Comparing methods with experiment: Young's modulus

cubic Laves phase ZrV2. Calculations give 24.47 GPa with vdW-DF2, 6.89 GPa with SevenNet-0 (machine-learned potential), 39.37 GPa with DFT-PBEsol, 24 GPa with DFT-PBE and 81.99 GPa with PET-MAD-S 1.6 (machine-learned potential). Measurements give 54.5 GPa (resonant ultrasound spectroscopy).

NbBe12 (I4/mmm). Calculations give 327 GPa with DFT (r2SCAN). Experiment gives 220 GPa (tetragonal, polycrystal).

zinc-blende SiC. Calculations give 467 GPa with B3LYP, 471 GPa with PBE0, 437.9 GPa with DFT-PBEsol, 470 GPa with DFT (r2SCAN), 451 GPa with DFT (LDA), 433.5 GPa with DFT-PBE, 470 GPa with hybrid DFT (HSE06) and 437 GPa with AM05. In the lab it is 410 GPa (3C, polycrystal).

ferroelectric LiTaO3 (R3c). Calculations give 222.3 GPa with DFT-PBEsol, 226 GPa with r2SCAN+U, 200.7 GPa with DFT-PBE, 226 GPa with DFT (r2SCAN), 216.4 GPa with PET-MAD-S 1.6 (machine-learned potential), 232.4 GPa with DFT (LDA), 217.4 GPa with PET-OMAD-S (machine-learned potential) and 183.2 GPa with SevenNet-l3i5+D3(BJ) (machine-learned potential). Measurements give 200 GPa (approximate value).

rock-salt NaI. Calculations give 23.3 GPa with DFT-PBEsol, 30.2 GPa with HSE06+D3, 26.4 GPa with r2SCAN+D4, 25.3 GPa with DFT (r2SCAN), 21.11 GPa with DFT-PBE, 27.48 GPa with DFT (LDA), 22.5 GPa with hybrid DFT (HSE06) and 22.7 GPa with PBE0. In the lab it is 22 GPa and 21.85 GPa (NaCl structure, polycrystal, 298 K, Voigt-Reuss-Hill average of single-crystal constants, from single-crystal elastic constants).

A15 V3Si. Calculations give 139 GPa with DFT-PBE, 240 GPa with r2SCAN+D3, 227 GPa with DFT (r2SCAN), 141 GPa with RPBE, 185 GPa with hybrid DFT (HSE06), 140 GPa with revPBE, 118 GPa with DFT-PBEsol and 120 GPa with vdW-DF2. In the lab it is 213 GPa (ultrasonic).

LaSi3N5 (P212121). Calculations give 258 GPa with r2SCAN+rVV10 and 257 GPa with DFT (r2SCAN). In the lab it is 246 GPa (ceramic).

hcp Tc (P63/mmc). Calculations give 350 GPa with hybrid DFT (HSE06), 387 GPa with PBE+D3, 346 GPa with DFT (r2SCAN), 367 GPa with PBE0, 399.5 GPa with DFT-PBEsol, 387 GPa with vdW-DF-cx, 408 GPa with DFT (LDA) and 366.9 GPa with DFT-PBE. Measurements give 322 GPa (hcp, polycrystal, 298 K) and 328 GPa (hcp, polycrystal, 78 K).

AlB2-type MgB2 (P6/mmm). Calculations give 299 GPa with PBE0, 291.9 GPa with DFT-PBEsol, 284 GPa with optB86b-vdW, 280 GPa with DFT-PBE, 274.7 GPa with MACE-MPA-0 (machine-learned potential), 300 GPa with DFT (r2SCAN), 307.5 GPa with DFT (LDA) and 298 GPa with hybrid DFT (HSE06). Experiment gives 273.5 GPa (ceramic, resonant ultrasound spectroscopy).

Eu3Fe5O12 (Ia-3d). Calculations give 189 GPa with r2SCAN+U, 149 GPa with DFT-PBEsol, 160 GPa with DFT (LDA), 147 GPa with revPBE+D3, 200 GPa with PBE0, 143 GPa with DFT-PBE, 200 GPa with hybrid DFT (HSE06) and 199 GPa with r2SCANh. In the lab it is 192.6 GPa (garnet, 298 K, Hill average of single-crystal stiffnesses).

MAX-phase Cr2GeC. Calculations give 253 GPa with DFT (LDA), 241 GPa with MS2, 239 GPa with DFT-PBEsol, 245 GPa with hybrid DFT (HSE06), 227 GPa with DFT-PBE, 192 GPa with DFT (r2SCAN), 234 GPa with vdW-DF3-opt2 and 233 GPa with rev-vdW-DF2. In the lab it is 200 GPa (polycrystal), 245 GPa and 208 GPa (211 MAX phase).

orthorhombic U. Calculations give 305.6 GPa with DFT-PBEsol, 254.3 GPa with BEEF-vdW, 303 GPa with PBEsol+SOC, 292 GPa with DFT (r2SCAN) and 218.8 GPa with MACE-MPA-0 (machine-learned potential). Experiment gives 207 GPa (polycrystal, 298 K, annealed), 203 GPa (α, polycrystal, 298 K, hot rolled), 208 GPa and 205.94 GPa.